DFT results

We ran DFT (PBE) on ZnAl6SnN8 [Pm] (-4.5% uniaxial strain along [010]) and found that its unit-cell parameter a is 5.205 angstrom, its length of lattice vector b is 6.086 angstrom, its lattice parameter c is 5.614 angstrom, its theoretical density is 4.277 g/cm^3, its average nearest-neighbor distance ⟨dNN⟩ is 1.896 angstrom and its minimum distance from Al to its nearest neighbors is 1.851 angstrom.
When ordered WS0.75Se1.25 [P3m1] (-2% biaxial strain in the (0001) plane) is calculated with GFN1-xTB (tight binding), the mean atomic volume is 17.5 Å^3/atom.
When PtW2Ge5 [P4/mmm] is calculated with PW91, the electronic density of states near the Fermi level (within about 0.2 eV) is 0.762 states/eV per atom.
We ran DFT (PBE) on Sn4S7Se [R3m] (+1% uniaxial strain along [0001]) and found that its average electron effective mass is 0.44 m_e.
When Sn2RbAsBr2 [P-6m2] is calculated with rev-vdW-DF2, the modulus of rigidity (Hill average) is 12.07 GPa, the E_Hill is 31.73 GPa, the C11 is 36.90 GPa, the C12 is 23.00 GPa, the C13 is 20.52 GPa and the C33 is 58.33 GPa.
We ran DFT-LDA on Sn3TiO6 [P4/mmm] and found that its mean atomic volume is 12.4 Å^3/atom.
Experimentally, GaN (P63mc) has a shear modulus of 123 GPa (isotropic average of measured elastic constants), a Young's modulus of 295 GPa (nanoindentation), a C11 of 390 GPa (wurtzite, single crystal, bulk), a C12 of 145 GPa (298 K), a C13 of 106 GPa (wurtzite) and a C33 of 398 GPa (wurtzite, single crystal, bulk). We ran PET-OMat-S+D3(BJ) (machine-learned potential) on GaN (gallium nitride) and found that its modulus of rigidity (Hill average) is 115.5 GPa, its E_Hill is 283.8 GPa, its C11 is 340.0 GPa, its C12 is 106.8 GPa, its C13 is 74.11 GPa and its C33 is 377.5 GPa.
When SnGeSi2O8 [Imm2] (+1% biaxial strain in the (001) plane) is calculated with DFT (PBEsol), the unit-cell parameter a is 6.225 angstrom, the length of lattice vector b is 6.378 angstrom, the lattice parameter c is 5.726 angstrom, the theoretical density is 5.486 g/cm^3, the average nearest-neighbor distance ⟨dNN⟩ is 1.807 angstrom and the minimum distance from O to its nearest neighbors is 1.755 angstrom.
We ran DFT (PBE) on MgCdZn2Se4 [P3m1] and found that its theoretical density is 4.659 g/cm^3, its average nearest-neighbor distance ⟨dNN⟩ is 2.527 angstrom, its unit-cell parameter a is 4.180 angstrom, its lattice parameter c is 13.74 angstrom and its average Se-site bond length (4 nearest neighbors) is 2.567 angstrom.
We ran HSE06@PBE on ordered Sn1.5Ge1.5N4 [R3] (+1.6% biaxial strain in the (0001) plane) and found that its calculated smallest valence-to-conduction band gap at the same k-point is 0.993 eV.
When ScInN2 [R-3m] (+0.75% uniaxial strain along [0001]) is calculated with DFT (PBE), the static k value is 51.0.
When MnFeAuAl [F-43m] (on the lattice of MnFeNiAl) is calculated with DFT (PBEsol), the C12 is 345.9 GPa, the C44 is 181.4 GPa, the maximum atom-resolved spin moment is 2.787 μ_B and the Poisson's ratio (Voigt–Reuss–Hill average) is 0.393.